Crystal & Space group & Method & Volume [Å³/atom] & experiment \\
\hline
ScGaTe3 & Pnma, orthorhombic & r2SCAN meta-GGA & 32.6 & - \\
Ca2Ir2Sn & C2/c, monoclinic & r2SCAN meta-GGA & 22.4 & - \\
TlCa3InTe4 & P-3m1, trigonal & r2SCAN meta-GGA & 33.4 & - \\
Ba7In4HfTa4O24 & R3m, rhombohedral & r2SCAN meta-GGA & 14.2 & - \\
BeZnP4 & P21/c & r2SCAN meta-GGA & 17.8 & - \\
NaBa2Sr2SiS4 & P-4 & r2SCAN meta-GGA & 29.4 & - \\
Mg7Ga8SnSe12S8 & P-1, triclinic & HSE06+D3 & 21.6 & - \\
Ba2As2O7 & P-1, triclinic & HSE06 hybrid DFT & 17.0 & - \\
kesterite Cu2ZnGeS4 & I-4, tetragonal & HSE06 hybrid DFT & 18.9 & - \\
Ca3MnN3 & C2/m & r2SCAN meta-GGA & 18.4 & - \\
CsZr3CoP2S2 & P21/m, monoclinic & r2SCAN meta-GGA & 20.3 & - \\
Bi4O7 & P-1, triclinic & r2SCAN+rVV10 & 15.4 & volume = 15.47 Å³/atom (diffraction) \\
Al3V3O8 & R-3m & r2SCAN meta-GGA & 9.7 & - \\
ThAsS & P4/nmm, tetragonal & r2SCAN meta-GGA & 22.6 & - \\
Na7Pr16CuGeRu7O48 & P-1, triclinic & r2SCAN meta-GGA & 12.9 & - \\
Sc2HfN3 & P4/nmm & LAK & 11.7 & - \\
Ti16Ru15Sb & Fm-3m, cubic & r2SCAN meta-GGA & 14.7 & - \\
Bi2Ge3O9 & P63/m, hexagonal & r2SCANh & 14.9 & volume = 14.86 Å³/atom (diffraction) \\
WCo2Zn & Fm-3m, cubic & r2SCAN meta-GGA & 12.3 & - \\
La3AlTe6 & Cmc21, orthorhombic & r2SCAN meta-GGA & 36.5 & - \\
Hf4As8O27 & P1, triclinic & r2SCAN meta-GGA & 15.8 & - \\
RbY21Ni14Si14Cl14 & R-3 & r2SCAN+rVV10 & 23.2 & - \\
Hg10Zn6TcO17(OH) & P1, triclinic & r2SCAN meta-GGA & 15.0 & - \\
Ti5Ta2Si2N10 & R-3m, rhombohedral & r2SCAN meta-GGA & 10.1 & - \\